Simulation summary

HgO (mercury oxide) (P3_221, #154), (10-10) in-plane biaxial strain of -0.75% | HSE06+D3 | V/N: 17.1 Å³ per atom; vs expt.: unstrained HgO (Imm2): volume 16.13 Å³/atom (diffraction)